Calculations on GdY3Al4O12 (space group Pm) (on the lattice of GdY3Sc4O12) with HSE06 yield a theoretical bandgap energy of 6.0 eV.
Calculations on Ni₃Cd₄ (space group R-3m) with optB88-vdW yield a theoretical bandgap energy of 0.0 eV.
With GLLB-SC, we obtain for Cs2Mg2KTlTe4 (space group Cm) a theoretical bandgap energy of 3.6 eV.
With LDA, we obtain for C₆H₆N₄O₂ (space group P-1) (at 6 GPa) a theoretical bandgap energy of 2.0 eV.
With HSEsol, we obtain for Ti₅Co₆Cu (space group Immm) a theoretical bandgap energy of 0.0 eV.
Calculations on Na2Ba2UO2S4 (space group P-1) (+3.6% uniaxial strain along [001], other dimensions held) with HSE06 yield a theoretical bandgap energy of 2.7 eV.
Calculations on VPSe (space group Immm) (+0.75% isotropic strain within the (001) plane) with PBEsol+DMFT yield a theoretical bandgap energy of 0.0 eV.
With HSE06+D3, we obtain for LuInCl₆ (space group C2) a theoretical bandgap energy of 5.2 eV.
With B1WC, we obtain for C₁₀H₁₂N₂ (space group P-1) a theoretical bandgap energy of 4.0 eV.
With rVV10, we obtain for CmPt2 (space group Fd-3m) (-1% uniaxial strain along [111]) a theoretical bandgap energy of 0.0 eV.
With HSE06, we obtain for TaNbVWTe₈ (space group Cm) (biaxially strained by +4.5% in the (100) plane, cell otherwise fixed) a theoretical bandgap energy of 0.0 eV.
Calculations on RbY₂TlSe₄ (space group P-6m2) (+2% isotropic strain within the (11-20) plane) with HSE06 yield a theoretical bandgap energy of 2.5 eV.
With HSEsol, we obtain for bcc elemental antimony (at 2 GPa) a theoretical bandgap energy of 0.0 eV. Measurements on Sb (amorphous) at ambient pressure find a band gap of 0.1 eV.
Calculations on CaSnN2 (space group Pmmn) with HSE06 yield a theoretical bandgap energy of 1.8 eV. As measured, CaSnN2 (R-3m) has a band gap of 2.3 eV (UV-vis diffuse reflectance).
With HSE06, we obtain for MgLa₂SiO₆ (space group R-3) a theoretical bandgap energy of 5.6 eV.
Calculations on NiTiPt (space group Imma) (at 4.5 GPa) with PBEsol+DMFT yield a theoretical bandgap energy of 0.0 eV.